hcp Cd
functional: CHGNet 0.3.0 (machine-learned potential)
average volume per atom: 22.6 Å³/atom
lab value: volume = 21.59 Å³/atom (diffraction)

trigonal intermetallic Ni2Al (space group P-3m1, #164), +3% uniaxial strain parallel to [11-20]
functional: EAM (force field)
average volume per atom: 11.0 Å³/atom